Calculated properties

Compound & Symmetry & Case & lab value & Functional & Remark & Calculated band gap [eV] \\
\hline
ordered Cd$_{0.2}$Zn$_{0.8}$S & I$\bar{4}$ & - & Cd0.2Zn0.8S (alloy, F-43m): band gap = 3.25 eV (film, 190 nm, optical absorption) & hybrid DFT (HSE06) & - & 3.09 \\
Sr$_2$SbCl & R$\bar{3}$m & - & - & hybrid DFT (HSE06) & - & 1.62 \\
BaZn$_2$O$_3$ & Cmc2$_1$ & - & - & hybrid DFT (HSE06) & - & 3.59 \\
G-lanthanum disilicate & - & - & - & r2SCAN+rVV10 & - & 5.53 \\
Sc$_2$InSe & P6$_3$/mmc & - & - & hybrid DFT (HSE06) & - & 0.00 \\
LiScSiO$_4$ & Pnma & - & - & DD-RSH-CAM & - & 8.87 \\
YFe4Ge2 & Pnnm & - & - & r2SCAN+rVV10 & - & 0.00 \\
defect chalcopyrite HgIn$_2$Te$_4$ & I$\bar{4}$ & - & band gap = 0.86 eV & evGW0 & - & 1.52 \\
Ca$_6$Zn$_{23}$ & Fm$\bar{3}$m & - & - & r2SCAN+rVV10 & - & 0.00 \\
Rb2K2OCl2 & I4/mmm & - & - & hybrid DFT (HSE06) & - & 2.13 \\
ordered Ga$_{1.5}$Al$_{0.5}$O$_3$ & R$\bar{3}$ & - & Ga1.5Al0.5O3 (alloy, monoclinic beta, C2/m): band gap = 5.15 eV (film, XPS energy loss onset) & r2SCAN+rVV10 & - & 4.24 \\
MoSb$_2$O$_6$ & P$\bar{1}$ & - & - & DD-RSH-CAM with spin-orbit coupling & - & 2.89 \\
Sn$_2$WO$_5$ & P2$_1$/c & - & - & hybrid DFT (HSE06) & - & 2.97 \\
BiAl₁₆Sb₁₅O₄₈ & R3 & - & - & hybrid DFT (HSE06) & - & 3.85 \\
wurtz-kesterite Ag$_2$ZnSiS$_4$ & - & - & band gap = 3.28 eV (monoclinic, direct) & an optimally tuned hybrid with spin-orbit coupling & - & 3.50 \\
As2TeSe2 & C2/m & - & As2TeSe2 (amorphous): optical gap = 1.0 eV (298 K, glass; edge at 15% transmission, 0.178 cm thick (absorption about 8 cm-1), optical transmission) & hybrid DFT (HSE06) & - & 1.11 \\
LaZrSbO6 & P312 & - & - & hybrid DFT (HSE06) & - & 5.08 \\
CaO$_3$ & Aea2 & - & - & DD-r2SCANH & - & 6.75 \\
Cd$_5$OS$_4$ & I$\bar{4}$m2 & - & - & hybrid DFT (HSE06) & - & 1.72 \\
beta-sodium gallate & - & start: r²SCAN & - & GW (G₀W₀@r2SCAN) & - & 5.79 \\
Ca$_3$ZnAl$_4$O$_{10}$ & Pca2$_1$ & - & - & G0W0 with spin-orbit coupling & - & 6.49 \\
AgIn$_2$SbTe$_2$ & I$\bar{4}$m2 & - & - & r2SCAN+rVV10 & without spin-orbit coupling & 0.12 \\
CaSnO3 & R-3 & - & band gap = 4.4 eV (powder, optical absorption) & hybrid DFT (HSE06) & - & 4.80 \\
Hf$_4$C$_3$ & C2/c & - & - & DFT (r2SCAN) & - & 0.00 \\